DFT results

Crystal  Symmetry  System  Method  Remark  Result  expt.
HgNb2O6  Pbcn  -  HSE06  -  volume per atom 12.5 Å³ per atom  -
AlSiCN  Pca21  temperature: 300  Boltzmann equation in r2SCAN  -  r2SCAN direction-averaged lattice thermal conductivity κ_L at 300 K 238.8 W/m-K; worst-direction phonon thermal conductivity k_ph at 300 K (Boltzmann transport, r2SCAN) 232.33 W/m-K; max/min LTC anisotropy at 300 K (DFT-r2SCAN + BTE) 1.08; average relative linewidth ⟨Γ/ω⟩ at 300 K from the r2SCAN phonon Boltzmann equation 0.18 %; off-diagonal share of the lattice thermal conductivity at 300 K from r2SCAN Boltzmann transport 0.18 %  -
cubic thorium dioxide  -  -  HSE06  without LO-TO splitting  top zone-centre optical mode 459 cm-1  highest zone-centre phonon 466 cm⁻¹ (by Raman spectroscopy, on a single crystal)
InY4N3  Cmcm  -  HSE06  -  calculated band gap 0.00 eV  -